With HSE06+D3, we obtain for C10H2Cl2O2S2 in C2/c a volume of 14.7 Å³/atom.
With DFT (PBEsol), we obtain for CuHgAlSe3 in Cm a volume of 23.6 Å³/atom.
With DFT (PBEsol), we obtain for IrMoO$_{5}$ in Amm2 (P = 2 GPa) a volume of 12.8 Å³/atom.
Calculations on ZnLuAlS4 in I-4 with PET-OMAD-S+D3(BJ) (machine-learned potential) yield a volume of 20.0 Å³/atom.
With DFT (PBEsol), we obtain for lanthanum trihydride in P6$_{3}$/mmc a volume of 11.9 Å³/atom.
Calculations on TiCoCu in I4mm with DFT (PBEsol) yield a volume of 12.3 Å³/atom.
With HSE06 hybrid DFT, we obtain for Cs$_{2}$InCrCl$_{6}$ in Fm$\bar{3}$m (remark: not the ground state) a volume of 31.4 Å³/atom.
With DFT-LDA, we obtain for NpCo$_{2}$Si$_{2}$ in I4/mmm (remark: not the ground state) a volume of 13.7 Å³/atom.
Calculations on Ir2Ni in Cmcm with MACE-MPA-0 (machine-learned potential) yield a volume of 13.5 Å³/atom.
With r2SCAN+D3(BJ), we obtain for Sn5S6Te4 in P3m1 a volume of 26.6 Å³/atom.
With r2SCAN meta-GGA, we obtain for RbIBr2 in R-3m a volume of 54.7 Å³/atom.
With r2SCAN+D3(BJ)+SOC, we obtain for Zn$_{3}$Al$_{4}$Ga in R$\bar{3}$m a volume of 15.2 Å³/atom.
With r2SCAN meta-GGA, we obtain for ruthenium dioxide in P4$_{2}$/mnm ((110) in-plane biaxial strain of -0.5%) a volume of 10.3 Å³/atom. In experiments on unstrained RuO2 (P42/mnm), the volume is 10.46 Å³/atom (diffraction).
Calculations on SnPb$_{3}$STe$_{3}$ in P3m1 with TM (remark: doubtful: the cell isn't fully relaxed) yield a volume of 39.2 Å³/atom.
With rVV10, we obtain for C$_{24}$H$_{16}$S$_{2}$ in P2$_{1}$ (P = 1 GPa) a volume of 9.4 Å³/atom. Experiment gives C24H16S2 (P21) at ambient pressure a volume of 10.48 Å³/atom (293 K, diffraction).
Calculations on δ2-molybdenum mononitride with optB88-vdW yield a volume of 10.2 Å³/atom. Experiment gives MoN (P63mc) a volume of 10.01 Å³/atom (diffraction).
Calculations on Cu2InBSe4 in Aem2 with PET-OMat-S (machine-learned potential) yield a volume of 21.2 Å³/atom.
With DFT (PBEsol), we obtain for Y2ScZn6Al6 in Fmmm (-1.2% uniaxial strain along [001]) a volume of 17.4 Å³/atom.
Calculations on Hf2TaCo9 in R-3m (+1.5% biaxial strain in the (0001) plane) with PET-OMAD-S (machine-learned potential) yield a volume of 12.4 Å³/atom.
Calculations on Fe$_{3}$Pt$_{12}$Al in P4/mmm ((001) in-plane biaxial strain of +2.25%) with DFT (PBEsol) yield a volume of 14.6 Å³/atom.
With r2SCAN meta-GGA, we obtain for MgScRhPt in F$\bar{4}$3m a volume of 16.0 Å³/atom.
Calculations on In4AlAs5 in Cm (-0.75% biaxial strain in the (100) plane) with r2SCAN meta-GGA yield a volume of 27.0 Å³/atom.
Calculations on CaZn$_{2}$O$_{3}$ in I$\bar{4}$m2 with MACE-MPA-0 (machine-learned potential) yield a volume of 14.1 Å³/atom.
With HSE06 hybrid DFT, we obtain for K2Sb2SSe3 in P1 (at 2 GPa) a volume of 29.8 Å³/atom.